Calculated properties

compound  symmetry  method  average volume per atom [Å3/atom]  measured
HfSnS2Te2  P3m1  optPBE-vdW  28.7  -
GaN  P63/mmc  GFN1-xTB (tight binding)  11.3  GaN (P63mc): volume 11.52 Å³/atom (diffraction)